Relaxed structures from a DFT study of interstitial W in MgAl2O4 (Fd-3m)

They can include metastable forms and reference structures, such as a clean host or a free molecule. Learned potentials proposed many of the starting structures, and made any amorphous part.

A periodic cell (Al24Mg12O48W, charge +5, atomic moments summing to 1 μB), relaxed in r2SCAN with forces of up to 0.13 eV/Å left:
85
Lattice="-8.0847 -4.0424 4.0424 -4.0424 4.0424 8.0847 -4.0424 8.0847 -4.0424" pbc="T T T"
Al -4.036 6.054 -2.051
O -5.961 6.13 -1.95
Al -6.038 7.956 -2.004
W -1.989 1.931 -0.161
O -9.975 3.941 -0.167
O -4.166 6.18 -0.189
O -5.946 7.975 -0.16
Al -6.078 6.037 -0.075
O -3.897 1.879 0.038
Al -8.076 4.029 -0.035
O -6.176 4.133 0.097
O -7.943 5.947 0.105
Mg -7.037 0.999 0.93
Mg -11.04 4.995 1.008
Mg -7.036 9.066 0.985
Mg -3.92 5.914 1.653
O -3.868 0.119 1.84
O -10.222 1.965 1.882
O -2.077 2.124 1.887
O -7.968 4.161 1.899
O -6.003 5.916 1.885
Al -10.126 0.124 1.955
Al -4.057 1.967 2.034
O -3.913 3.939 2.013
Al -6.132 3.995 1.958
Al -8.071 6.047 1.995
Al -9.974 8.032 1.982
O -8.185 -0.147 2.064
O -5.89 2.119 2.056
O -12.265 3.968 2.081
O -10.002 6.169 2.112
O -8.131 7.946 2.111
Mg -5.001 -1.059 2.983
Mg -9.088 3.014 3.006
Mg -5.206 7.192 3.163
O -5.881 3.895 3.834
O -8.16 -1.952 3.855
O -9.992 -0.073 3.901
Al -7.967 0.045 3.906
O -4.118 2.101 3.88
O -8.155 6.173 3.895
O -10.01 7.932 3.875
Al -6.02 1.988 3.991
Al -12.087 4.006 3.978
Al -4.017 3.98 4.008
Al -10.037 6.017 4.046
Al -8.098 8.097 4.034
O -6.15 0.051 4.123
O -7.913 1.891 4.082
O -7.993 10.008 4.134
O -10.16 4.113 4.151
O -6.223 8.285 4.171
O -11.913 5.817 4.255
Mg -7.096 4.957 4.918
Mg -11.083 9.053 5.013
Al -10.174 0.128 5.726
O -8.257 0.061 5.831
O -6.169 1.817 5.901
O -3.891 4.158 5.858
O -7.96 8.189 5.936
Al -8.022 2.004 5.986
O -11.984 3.946 5.957
Al -10.066 4.059 6.015
O -10.179 5.905 5.985
O -5.908 6.17 5.981
O -10.03 1.938 6.063
O -8.166 3.865 6.137
Al -12.09 6.028 6.095
O -14.014 6.162 6.126
O -12.218 7.948 6.117
Al -14.097 8.048 6.051
Mg -4.988 2.946 6.96
Mg -9.115 7.129 7.028
Mg -8.832 -1.162 7.274
O -8.179 2.044 7.886
O -9.969 3.851 7.907
O -10.178 0.068 7.955
O -11.985 1.882 8.011
Al -10.047 1.976 8.034
Al -8.113 3.896 8.043
O -12.237 6.152 7.952
Al -14.165 6.105 8.057
O -6.157 4.028 8.164
O -10.175 1.873 9.891
Al -12.033 2.017 9.909

A periodic cell (Al24Mg12O48W, charge +4, atomic moments summing to 1.9 μB), relaxed in r2SCAN with forces of up to 0.27 eV/Å left:
85
Lattice="-8.0847 -4.0424 4.0424 -4.0424 4.0424 8.0847 -4.0424 8.0847 -4.0424" pbc="T T T"
Al -3.976 6.029 -2.065
Al -5.966 8.056 -2.069
O -5.84 6.184 -1.921
O -9.883 3.932 -0.166
Al -2.028 1.97 -0.064
O -7.904 5.967 -0.075
O -4.075 6.105 -0.142
O -5.876 7.985 -0.139
Al -8.013 4.01 0.024
Al -5.936 6.029 -0.022
O -3.961 1.861 0.085
O -6.139 4.14 0.093
Mg -11.048 5.019 0.947
Mg -7.035 0.982 0.967
Mg -6.998 9.107 0.984
O -2.221 1.782 1.814
O -6.111 5.956 1.838
O -3.933 -0.088 1.892
O -10.16 1.882 1.878
O -7.944 4.195 1.884
Al -7.964 6.11 1.89
O -9.851 6.229 1.925
Al -4.077 1.972 1.986
Al -6.021 4.028 1.997
O -8.144 -0.153 2.088
O -5.956 2.095 2.128
O -4.108 3.889 2.127
O -12.143 3.961 2.149
O -8.137 8.015 2.103
Mg -9.023 2.969 2.962
Mg -5.006 7.028 3.019
Mg -5.238 -0.896 3.149
O -8.015 6.2 3.834
O -8.161 -1.927 3.927
O -9.964 -0.164 3.931
Al -8.11 -0.02 3.95
O -4.132 2.087 3.902
O -5.948 3.917 3.902
O -9.998 8.034 3.889
Al -6.075 2.042 4.032
Al -12.12 3.889 4.03
Al -4.057 3.994 4.02
W -9.954 5.966 3.997
Al -7.962 8.164 3.999
Al -11.8 8.218 4.141
O -6.087 8.199 4.108
O -7.892 10.021 4.12
O -6.276 0.161 4.204
O -8.015 1.858 4.18
O -10.2 4.015 4.183
O -11.992 6.223 4.155
Mg -11.07 0.963 5.046
Mg -7.013 5.004 5.079
O -6.169 1.927 5.931
O -12 4.132 5.889
O -3.869 4.114 5.912
O -7.92 8.158 5.883
Mg -11.736 9.983 5.943
Al -5.968 0.057 6.003
Al -8.059 2.02 6.032
O -12.109 8.032 5.981
Al -10.095 3.948 6.133
O -10.207 5.843 6.057
Al -12.098 6.005 6.104
O -5.912 6.145 6.148
O -13.952 6.177 6.15
Al -14.14 8.038 6.062
O -9.951 2.067 6.204
O -8.18 3.88 6.184
O -7.926 0.082 6.255
Mg -9.296 -1.182 6.871
Mg -9.061 7.093 7.041
Mg -5.023 3.002 7.058
O -12.168 6.192 7.944
O -8.111 1.95 8.042
O -9.946 3.837 7.999
Al -10.111 1.978 8.077
Al -8.051 4.05 8.056
Al -14.08 6.058 8.07
O -9.994 0.065 8.185
O -11.958 1.839 8.18
O -6.162 4.107 8.152
O -10.093 1.868 9.994
Al -12.102 1.98 10.088
Al -14.106 4.011 10.059

A periodic cell (Al52Mg26O104W, charge +4, atomic moments summing to 1.9 μB), relaxed in r2SCAN with forces of up to 0.14 eV/Å left:
183
Lattice="12.1271 4.0424 0 4.0424 0 12.1271 0 -12.1271 4.0424" pbc="T T T"
Al 6.069 2.007 0.026
Mg 9.111 1.033 0.996
O 2.021 -2.112 1.914
Mg 4.401 -2.105 1.931
O 10.017 -2.116 1.904
O 4.146 -0.043 1.924
O 12.279 0.133 1.879
O 4.004 -4.055 1.958
Al 1.994 -4.033 2.035
Al 8.111 -1.998 2.021
Al 6.146 0.036 2.046
Al 12.118 2.049 2.03
O 8.018 -0.078 2.137
O 10.234 2.144 2.118
O 6.241 -1.87 2.164
Mg 7.074 -5.006 3.035
Mg 11.122 -0.986 3.018
Mg 2.823 -0.846 3.181
O 3.934 -5.897 3.919
O 12.025 -5.946 3.925
O 2.176 -4.11 3.895
O 10.224 -4.147 3.918
O 8.018 -1.896 3.938
O 6.208 -0.086 3.95
O 12.041 2.156 3.928
O 6.137 -8.222 3.967
Al 8.08 -8.079 4.043
Al 10.107 -6.054 4.031
Al 12.129 -4.031 4.03
O 4.144 -2.098 4.005
Al 8.122 0.017 4.042
Al 10.111 2.032 4.034
O 9.991 -7.969 4.14
O 1.923 -7.946 4.136
O 8.181 -6.171 4.128
Al 2.002 -6.046 4.051
Al 4.053 -4.026 4.1
O 5.934 -3.897 4.147
O 12.246 -2.102 4.134
Al 6.15 -1.985 4.077
O 10.022 0.133 4.147
O 4.136 -10.228 4.179
O 8.205 1.929 4.15
Mg 1.009 -11.105 5.032
Mg 9.129 -3.024 5.031
Mg 5.051 1.02 5.043
Mg 5.035 -7.062 5.058
Mg 13.135 1.009 5.055
O 8.186 -7.966 5.944
O 9.98 -6.162 5.939
O 1.914 -6.147 5.934
O 4.133 -3.879 5.946
O 12.239 -3.912 5.932
O 5.927 -2.107 5.938
O 8.208 0.105 5.946
O 9.989 1.92 5.947
O 5.924 -10.24 5.969
Al 2.015 -8.071 6.046
Al 10.102 -8.071 6.046
Al 8.075 -6.067 6.025
Al 8.087 1.996 6.04
Al 4.029 -10.084 6.072
O 6.158 -5.928 6.148
O 7.958 -4.137 6.121
Al 6.049 -4.024 6.052
Al 4.023 -1.976 6.072
Al 12.129 -2.008 6.055
O 2.119 -1.878 6.15
Al 10.116 0.007 6.053
O 2.134 -10.01 6.163
O 3.919 -8.195 6.154
O 12.039 -8.187 6.169
O 10.214 -1.907 6.171
O 3.913 -0.092 6.158
O 12.02 -0.101 6.177
Mg 11.098 -5.023 7.032
Mg 7.08 -9.111 7.05
Mg 3.014 -5.028 7.066
Mg 7.078 -1.006 7.058
O 2.121 -8.179 7.949
O 3.912 -10.017 7.954
O 10.21 -8.184 7.959
Al 6.026 -6.094 8.018
O 7.954 -5.927 7.971
O 6.179 -4.148 7.983
Al 8.068 -4.045 7.96
O 3.916 -1.895 7.965
O 12.008 -1.913 7.969
O 10.205 -0.112 7.966
Al 2.006 -10.054 8.076
Al 4.025 -8.09 8.057
O 5.938 -8.008 8.146
Al 12.077 -8.038 8.095
O 4.122 -6.179 8.148
Al 10.108 -1.997 8.055
Al 4.033 -0.002 8.091
Al 12.124 0 8.089
Al 14.136 2.028 8.085
O 12.224 -6.11 8.164
O 9.937 -3.924 8.183
O 8.156 -2.179 8.212
O 5.951 0.08 8.2
O 14.036 0.125 8.197
O 12.228 1.916 8.204
O 1.81 -11.92 8.28
Mg 9.077 -7.079 9.058
Mg 5.046 -2.995 9.072
Mg 13.165 -2.995 9.076
Mg 9.101 0.978 9.103
O 5.871 -6.275 9.886
O 4.121 -8.001 9.962
O 12.184 -7.905 10.03
O 14.033 -6.118 9.998
Al 12.181 -5.998 10.017
Al 10.171 -3.984 10.02
O 9.983 -2.118 9.968
O 4.162 0.097 10.009
O 12.229 0.112 9.999
O 14.034 1.922 9.999
Al 6.024 -8.137 10.058
Al 14.116 -8.037 10.147
Al 3.999 -6.086 10.058
O 10.273 -5.879 10.072
Al 8.091 -1.994 10.064
Al 6.058 -0.002 10.103
Al 14.145 0.018 10.097
Al 12.119 2.013 10.111
O 6.178 -10.004 10.211
O 3.977 -4.145 10.214
O 12.026 -4.085 10.235
O 6.208 -1.926 10.24
O 14.267 -1.886 10.217
O 10.178 2.114 10.242
O 7.977 -8.169 10.258
O 8.214 -3.924 10.304
O 7.997 -0.145 10.255
Mg 6.812 -5.163 10.922
Mg 3.042 -9.091 11.131
Mg 11.138 -9.143 11.084
Mg 11.104 -1.006 11.125
Mg 15.158 3.029 11.124
O 7.947 -10.069 12.015
O 6.158 -8.194 12.004
O 14.246 -8.183 12.023
O 3.984 -5.924 11.999
O 12.12 -5.892 11.975
O 10.164 -4.072 11.999
O 6.22 -0.134 12.032
O 14.28 -0.087 12.01
O 12.006 2.139 12.018
Al 6.031 -10.152 12.117
Al 7.999 -8.26 12.132
W 10.187 -6.141 12.12
Al 4.015 -4.033 12.104
Al 12.203 -3.928 12.125
O 8.041 -2.053 12.105
Al 6.036 -1.987 12.114
Al 14.179 -1.989 12.131
Al 8.105 0.052 12.124
O 4.153 -10.23 12.241
O 6.147 -3.908 12.237
Al 8.374 -3.864 12.239
O 14.072 -3.892 12.23
O 4.195 -2.141 12.239
O 12.264 -2.084 12.236
O 9.919 -8.081 12.279
O 8.161 -5.831 12.259
O 9.987 0.108 12.258
Mg 5.047 -7.074 13.149
Mg 13.176 -7.093 13.19
O 5.967 -10.236 14.035
O 8.126 -7.956 13.981
O 12.245 -3.923 14.007
Al 14.17 -4.029 14.147
Al 4.047 -10.106 14.156
O 11.968 -8.19 14.247
Al 10.068 -8.148 14.242
O 9.935 -6.244 14.172
Al 8.049 -6.087 14.208
O 6.194 -5.912 14.244
O 3.948 -8.194 14.255
O 14.27 -5.941 14.252
Mg 7.05 -9.108 15.172

A periodic cell (Al24Mg12O48W, charge +5, atomic moments summing to 1 μB), relaxed in r2SCAN with forces of up to 0.20 eV/Å left:
85
Lattice="-8.0847 -4.0424 4.0424 -4.0424 4.0424 8.0847 -4.0424 8.0847 -4.0424" pbc="T T T"
Al -3.974 6.042 -2.057
Al -5.973 8.058 -2.07
O -5.841 6.187 -1.911
O -9.877 3.927 -0.176
Al -2.026 1.972 -0.066
O -7.935 5.976 -0.072
O -4.072 6.112 -0.126
O -5.878 7.986 -0.126
Al -8.015 4.006 0.018
Al -5.934 6.035 -0.018
O -3.965 1.861 0.079
O -6.149 4.151 0.101
Mg -11.066 4.99 0.925
Mg -7.032 0.979 0.966
Mg -7.019 9.093 0.994
O -2.225 1.782 1.811
Al -7.974 6.1 1.827
O -3.929 -0.086 1.885
O -10.156 1.884 1.871
O -7.961 4.213 1.89
O -6.135 5.967 1.855
Al -4.078 1.973 1.983
Al -6.026 4.028 2.002
O -9.91 6.189 2.023
O -8.138 -0.155 2.082
O -5.961 2.091 2.13
O -4.115 3.888 2.127
O -8.161 7.96 2.125
O -12.149 3.964 2.155
Mg -9.013 2.955 2.959
Mg -4.996 7.035 3.018
Mg -5.257 -0.873 3.102
O -8.156 -1.929 3.925
O -9.961 -0.164 3.926
Al -8.107 -0.025 3.942
O -4.138 2.082 3.904
O -5.957 3.912 3.898
O -10.003 8.03 3.906
Al -6.075 2.033 4.03
Al -12.128 3.889 4.03
Al -4.074 3.989 4.013
W -9.922 5.972 4.022
O -8.092 6.196 3.96
Al -7.966 8.213 4.013
O -10.199 4.05 4.149
O -11.923 6.208 4.116
Al -11.829 8.241 4.136
O -6.101 8.198 4.099
O -7.891 10.042 4.114
O -6.271 0.139 4.222
O -8.007 1.85 4.179
Mg -11.067 0.953 5.048
Mg -6.976 4.963 5.121
O -6.163 1.93 5.932
O -3.865 4.11 5.896
O -11.975 4.153 5.888
O -7.924 8.177 5.884
Mg -11.735 9.981 5.946
Al -5.992 0.072 6.015
Al -8.057 2.02 6.027
O -10.161 5.859 5.998
O -12.092 8.011 5.977
Al -10.088 3.93 6.133
Al -12.104 6.014 6.105
O -13.947 6.169 6.136
O -5.907 6.15 6.144
Al -14.141 8.033 6.051
O -9.949 2.065 6.195
O -8.188 3.876 6.176
O -7.918 0.086 6.263
Mg -9.281 -1.193 6.856
Mg -5.023 3.017 7.054
Mg -9.045 7.122 7.066
O -12.153 6.189 7.933
O -8.105 1.967 8.04
O -9.949 3.843 7.989
Al -10.106 1.977 8.071
Al -8.05 4.047 8.055
O -6.163 4.114 8.145
Al -14.074 6.06 8.068
O -9.935 0.061 8.183
O -11.95 1.829 8.169
O -10.09 1.86 9.983
Al -12.098 1.98 10.081
Al -14.104 4.012 10.058

A periodic cell (Al52Mg26O104W, charge +5, atomic moments summing to 1 μB), relaxed in r2SCAN:
183
Lattice="12.1271 4.0424 0 4.0424 0 12.1271 0 -12.1271 4.0424" pbc="T T T"
Al 6.058 2 0.029
Mg 9.1 1.03 0.994
O 4.024 -4.082 1.949
O 2.03 -2.125 1.913
Mg 4.396 -2.112 1.941
O 10.011 -2.117 1.898
O 4.139 -0.044 1.928
O 12.288 0.119 1.866
Al 1.999 -4.043 2.029
Al 8.106 -1.987 2.03
Al 6.137 0.034 2.05
Al 12.122 2.036 2.024
O 8.011 -0.078 2.139
O 10.238 2.132 2.11
O 6.236 -1.872 2.167
Mg 11.122 -0.991 3.014
Mg 7.089 -4.987 3.06
Mg 2.815 -0.844 3.183
O 3.953 -5.908 3.906
O 12.021 -5.949 3.921
O 10.218 -4.152 3.916
O 2.183 -4.128 3.886
O 8.014 -1.899 3.939
O 12.043 2.146 3.925
O 6.127 -8.219 3.959
Al 8.074 -8.09 4.044
Al 2.003 -6.058 4.048
Al 10.107 -6.058 4.029
Al 12.129 -4.035 4.023
O 4.134 -2.106 4.009
O 6.204 -0.09 3.952
Al 8.117 0.014 4.044
Al 10.109 2.017 4.027
O 1.926 -7.952 4.128
O 9.986 -7.979 4.127
O 8.176 -6.184 4.121
Al 4.054 -4.034 4.108
O 12.249 -2.107 4.125
Al 6.147 -1.985 4.08
O 10.02 0.124 4.144
O 8.204 1.925 4.149
O 4.129 -10.231 4.178
O 5.929 -3.901 4.151
Mg 1.007 -11.109 5.023
Mg 9.127 -3.025 5.029
Mg 5.048 1.015 5.045
Mg 13.138 0.992 5.049
Mg 5.028 -7.074 5.071
O 8.183 -7.978 5.941
O 1.917 -6.156 5.928
O 9.975 -6.176 5.931
O 4.128 -3.888 5.948
O 12.24 -3.917 5.923
O 5.923 -2.115 5.939
O 8.207 0.097 5.947
O 9.986 1.911 5.942
O 5.915 -10.241 5.97
Al 2.011 -8.078 6.044
Al 10.101 -8.085 6.034
Al 8.07 -6.077 6.021
Al 8.083 1.985 6.038
Al 4.022 -10.093 6.073
O 6.156 -5.935 6.149
O 7.959 -4.147 6.116
Al 6.044 -4.029 6.056
Al 4.018 -1.983 6.067
Al 12.131 -2.016 6.051
O 2.107 -1.883 6.148
Al 10.115 -0.004 6.05
O 2.125 -10.019 6.165
O 3.91 -8.205 6.16
O 12.041 -8.199 6.16
O 10.217 -1.921 6.171
O 3.904 -0.096 6.155
O 12.02 -0.112 6.176
Mg 11.088 -5.022 7.006
Mg 7.073 -9.121 7.05
Mg 3.008 -5.038 7.068
Mg 7.078 -1.016 7.057
O 10.211 -8.196 7.949
Al 8.067 -4.054 7.949
O 3.9 -10.025 7.961
O 2.107 -8.191 7.954
Al 6.018 -6.103 8.018
O 7.952 -5.934 7.971
O 6.181 -4.155 7.986
O 3.912 -1.902 7.961
O 12.008 -1.929 7.972
O 10.206 -0.124 7.964
Al 2.003 -10.059 8.068
Al 4.018 -8.098 8.06
Al 12.071 -8.056 8.078
O 5.933 -8.017 8.147
O 4.117 -6.188 8.149
Al 10.112 -2.006 8.051
Al 4.034 -0.012 8.088
Al 12.123 -0.01 8.085
Al 14.134 2.015 8.081
O 12.194 -6.119 8.152
O 9.939 -3.952 8.199
O 8.165 -2.191 8.209
O 5.95 0.072 8.199
O 14.032 0.117 8.197
O 12.224 1.909 8.203
O 1.796 -11.92 8.287
Mg 9.05 -7.12 9.028
Mg 5.042 -3.001 9.069
Mg 13.153 -3.014 9.087
Mg 9.096 0.963 9.095
O 5.865 -6.285 9.887
O 4.113 -8.01 9.964
O 12.164 -7.889 10.041
O 14.001 -6.12 10.018
Al 12.174 -6.017 9.964
Al 10.147 -3.975 10.028
O 9.99 -2.125 9.971
O 4.157 0.092 10.007
O 12.225 0.107 9.995
O 14.029 1.92 9.998
Al 6.014 -8.147 10.056
Al 14.114 -8.047 10.15
Al 3.993 -6.094 10.056
Al 8.09 -1.99 10.058
Al 6.056 -0.007 10.102
Al 14.138 0.011 10.092
Al 12.116 1.998 10.108
O 6.176 -10.011 10.214
O 10.212 -5.925 10.151
O 3.973 -4.153 10.214
O 6.212 -1.937 10.237
O 14.257 -1.897 10.218
O 10.167 2.107 10.232
O 7.969 -8.175 10.257
O 12.001 -4.149 10.257
O 8.227 -3.925 10.311
O 7.995 -0.15 10.252
Mg 6.824 -5.168 10.896
Mg 11.142 -9.167 11.071
Mg 3.038 -9.096 11.136
Mg 11.093 -0.99 11.123
Mg 15.167 3.012 11.127
O 7.95 -10.07 12.016
O 6.154 -8.196 12.007
O 14.242 -8.192 12.018
O 3.975 -5.928 11.998
O 10.162 -4.082 12.014
O 6.217 -0.141 12.028
O 14.269 -0.089 12.007
O 11.993 2.134 12.014
Al 6.027 -10.161 12.115
Al 7.983 -8.268 12.123
W 10.222 -6.137 12.131
O 12.049 -5.905 12.109
Al 3.994 -4.041 12.1
Al 12.192 -3.882 12.141
Al 6.045 -1.992 12.111
O 8.052 -2.043 12.106
Al 14.175 -1.988 12.13
Al 8.101 0.046 12.125
O 4.149 -10.238 12.24
O 9.915 -8.05 12.238
O 8.228 -5.858 12.216
O 6.214 -3.918 12.237
O 14.048 -3.9 12.225
Al 8.347 -3.85 12.235
O 4.208 -2.162 12.234
O 12.254 -2.069 12.231
O 9.981 0.109 12.261
Mg 5.038 -7.077 13.145
Mg 13.219 -7.153 13.243
O 5.967 -10.239 14.032
O 8.151 -7.943 13.972
O 12.234 -3.913 14.008
O 9.978 -6.239 14.109
Al 14.167 -4.029 14.148
Al 4.048 -10.109 14.153
O 3.94 -8.196 14.249
Al 10.065 -8.177 14.245
O 11.95 -8.202 14.24
Al 8.045 -6.083 14.208
O 6.206 -5.922 14.226
O 14.266 -5.938 14.251
Mg 7.054 -9.111 15.165

A periodic cell (Al24Mg12O48W, charge +3, atomic moments summing to 2.8 μB), relaxed in r2SCAN with forces of up to 0.12 eV/Å left:
85
Lattice="-8.0847 -4.0424 4.0424 -4.0424 4.0424 8.0847 -4.0424 8.0847 -4.0424" pbc="T T T"
Al -4.109 6.181 -2.104
O -6.015 6.238 -1.935
O -4.259 6.18 -0.166
O -10.057 3.962 -0.129
O -6.004 8.024 -0.118
Al -1.985 1.995 -0.027
Al -8.146 4.055 -0.025
W -4.153 4.143 -0.025
Al -6.201 6.163 -0.01
O -3.946 2.007 0.094
O -6.204 4.222 0.135
O -8.054 5.969 0.101
Mg -7.096 1.067 0.956
Mg -11.141 5.084 0.988
Mg -7.119 9.102 1.036
O -3.953 0.154 1.899
O -10.291 1.936 1.873
O -2.166 2.049 1.887
O -8.051 4.162 1.922
O -6.272 5.967 1.936
Al -2.049 0.038 2.025
Al -6.193 4.05 2.029
Al -8.161 6.068 2.006
O -8.231 -0.08 2.102
Al -4.1 1.987 2.065
O -5.978 2.138 2.118
O -4.17 3.946 2.061
O -12.285 3.999 2.125
O -10.051 6.187 2.15
O -8.256 7.963 2.126
Mg -5.096 -0.996 3.004
Mg -9.182 3.013 3.034
Mg -5.101 7.072 3.006
O -8.227 -1.87 3.883
O -10.092 -0.081 3.901
O -4.165 2.142 3.923
O -5.915 3.89 3.859
O -10.06 7.983 3.913
Al -8.078 0.039 3.991
Al -6.081 2.003 4.022
Al -10.182 6.046 4.036
Al -8.145 8.133 3.981
O -7.988 1.941 4.14
Al -12.158 4.024 4.073
Al -4.063 4.053 4.053
O -8.256 6.2 4.082
O -6.241 8.218 4.113
O -8.044 10.016 4.124
O -6.216 0.107 4.162
O -10.265 4.139 4.15
O -12.026 5.897 4.209
Mg -6.955 4.974 4.895
Mg -11.138 9.102 5.068
Mg -10.325 0.418 5.83
O -8.163 0.135 5.923
O -6.217 1.921 5.938
O -3.961 4.176 5.92
Al -10.203 4.037 6.049
O -12.076 4.144 5.967
O -10.297 5.932 5.952
O -8.024 8.218 5.971
Al -6.115 0.007 6.07
Al -8.078 2.111 6.053
Al -12.158 6.072 6.094
O -14.085 6.212 6.143
O -6.086 6.216 6.145
O -9.959 2.218 6.187
O -8.193 4.115 6.172
O -12.291 7.997 6.152
Mg -8.495 6.278 6.252
Mg -5.097 3.062 7.053
Mg -9.011 -1.142 7.191
O -10.25 0.15 8.012
O -8.182 2.18 7.955
O -9.998 3.968 7.982
Al -14.199 6.102 8.048
O -12.302 6.206 7.974
Al -10.115 2.098 8.095
Al -8.107 4.035 8.102
O -12.058 1.922 8.183
O -6.202 4.204 8.196
O -10.244 1.914 9.958
Al -14.124 4.109 10
Al -10.129 0.018 10.107
Al -12.144 2.047 10.065

A periodic cell (Al24Mg12O48W, charge +5, net moment 1 μB), relaxed in HSE06 with forces of up to 0.22 eV/Å left:
85
Lattice="-8.0847 -4.0424 4.0424 -4.0424 4.0424 8.0847 -4.0424 8.0847 -4.0424" pbc="T T T"
Al -3.971 6.041 -2.059
Al -5.972 8.055 -2.066
O -5.837 6.186 -1.907
O -9.876 3.926 -0.179
Al -2.024 1.97 -0.067
O -7.936 5.976 -0.069
O -4.073 6.109 -0.126
O -5.874 7.986 -0.123
Al -8.016 4.007 0.018
Al -5.936 6.036 -0.016
O -3.962 1.862 0.083
O -6.15 4.153 0.101
Mg -11.067 4.99 0.924
Mg -7.031 0.98 0.964
Mg -7.019 9.093 0.994
O -2.226 1.78 1.812
Al -7.981 6.098 1.829
O -3.928 -0.086 1.888
O -10.154 1.883 1.868
O -7.96 4.212 1.886
O -6.142 5.966 1.856
Al -4.081 1.975 1.984
Al -6.028 4.028 2.001
O -9.915 6.186 2.034
O -8.14 -0.155 2.082
O -5.963 2.093 2.132
O -4.118 3.887 2.128
O -8.164 7.958 2.128
O -12.149 3.96 2.156
Mg -9.016 2.958 2.959
Mg -4.995 7.035 3.016
Mg -5.261 -0.871 3.106
O -8.157 -1.927 3.922
O -9.962 -0.166 3.924
Al -8.112 -0.025 3.936
O -4.139 2.084 3.903
O -5.954 3.913 3.897
O -10.004 8.023 3.91
Al -6.074 2.034 4.031
Al -12.125 3.883 4.03
Al -4.072 3.989 4.014
W -9.931 5.976 4.02
O -8.109 6.19 3.968
Al -7.964 8.212 4.014
O -10.196 4.065 4.147
O -11.914 6.216 4.111
Al -11.829 8.245 4.136
O -6.103 8.197 4.098
O -7.888 10.038 4.114
O -6.276 0.139 4.228
O -8.008 1.849 4.176
Mg -11.065 0.952 5.051
Mg -6.976 4.962 5.122
O -6.163 1.928 5.93
O -3.863 4.11 5.896
O -11.973 4.153 5.885
O -7.922 8.179 5.883
Mg -11.728 9.977 5.944
Al -5.996 0.072 6.022
Al -8.058 2.017 6.027
O -10.157 5.86 5.984
Al -14.136 8.035 6.046
O -12.09 8.012 5.973
Al -10.085 3.932 6.134
Al -12.102 6.014 6.098
O -13.944 6.169 6.135
O -5.904 6.151 6.142
O -9.949 2.069 6.195
O -8.184 3.873 6.18
O -7.92 0.088 6.267
Mg -9.284 -1.193 6.855
Mg -5.024 3.015 7.055
Mg -9.046 7.12 7.064
O -12.15 6.191 7.927
O -8.102 1.967 8.041
O -9.947 3.844 7.987
Al -10.102 1.976 8.072
Al -8.048 4.05 8.058
O -6.161 4.114 8.149
Al -14.072 6.06 8.064
O -9.938 0.062 8.181
O -11.95 1.829 8.17
O -10.092 1.863 9.983
Al -12.096 1.98 10.081
Al -14.105 4.013 10.057

A periodic cell (Al24Mg12O48W, charge +4, net moment 2 μB), relaxed in HSE06 with forces of up to 0.27 eV/Å left:
85
Lattice="-8.0847 -4.0424 4.0424 -4.0424 4.0424 8.0847 -4.0424 8.0847 -4.0424" pbc="T T T"
Al -4.102 6.189 -2.136
O -6.001 6.231 -1.909
O -4.189 6.107 -0.167
O -10.068 3.959 -0.124
O -5.976 8.009 -0.108
Al -1.996 2.012 -0.016
Al -8.185 4.04 -0.023
W -4.183 4.165 -0.019
Al -6.22 6.187 -0.008
O -3.984 2.109 0.092
O -6.128 4.155 0.139
O -8.032 5.938 0.089
Mg -7.095 1.069 0.971
Mg -11.156 5.096 0.989
Mg -7.109 9.112 1.037
O -3.949 0.17 1.896
O -10.299 1.934 1.862
O -2.171 2.052 1.889
O -8.035 4.157 1.905
O -6.258 5.953 1.904
Al -2.048 0.044 2.023
O -4.17 3.964 2.03
Al -8.158 6.062 2.01
O -8.25 -0.066 2.126
Al -4.096 1.997 2.085
O -5.97 2.144 2.131
O -12.287 3.99 2.135
Al -6.193 4.041 2.061
O -10.042 6.184 2.146
O -8.24 7.952 2.116
Mg -5.087 -0.996 3.005
Mg -9.177 3.009 3.027
Mg -5.102 7.069 3.003
O -8.253 -1.837 3.898
O -10.202 -0.038 3.915
O -4.153 2.161 3.928
O -5.901 3.898 3.871
O -10.049 7.976 3.907
Al -8.048 0.053 4
Al -6.072 2.006 4.034
Al -10.179 6.044 4.031
Al -8.147 8.127 3.965
O -7.985 1.945 4.146
Al -12.141 4.048 4.074
O -10.263 4.135 4.146
Al -4.055 4.066 4.078
O -8.242 6.191 4.071
O -6.253 8.213 4.116
O -8.051 10.006 4.118
O -6.201 0.11 4.166
O -12.023 5.905 4.205
Mg -6.934 4.974 4.911
Mg -11.128 9.094 5.07
O -8.166 0.138 5.916
Mg -10.316 0.434 5.859
O -6.216 1.922 5.94
O -3.965 4.189 5.937
O -10.296 5.934 5.945
O -12.076 4.139 5.959
O -8.039 8.222 6.001
Al -6.102 0.009 6.069
Al -8.075 2.114 6.059
Al -10.206 4.044 6.053
Al -12.156 6.073 6.092
O -14.081 6.22 6.147
O -9.955 2.233 6.195
O -8.185 4.126 6.187
O -6.095 6.233 6.166
Mg -8.492 6.265 6.229
O -12.29 7.995 6.163
Mg -5.107 3.068 7.057
Mg -9.009 -1.129 7.196
O -10.253 0.162 8.017
O -8.179 2.174 7.964
O -9.992 3.979 7.989
Al -14.201 6.097 8.041
O -12.301 6.205 7.975
Al -10.116 2.107 8.104
Al -8.112 4.013 8.106
O -12.062 1.934 8.194
O -6.22 4.228 8.198
O -10.244 1.923 9.966
Al -14.13 4.113 9.995
Al -10.133 0.026 10.116
Al -12.141 2.058 10.075
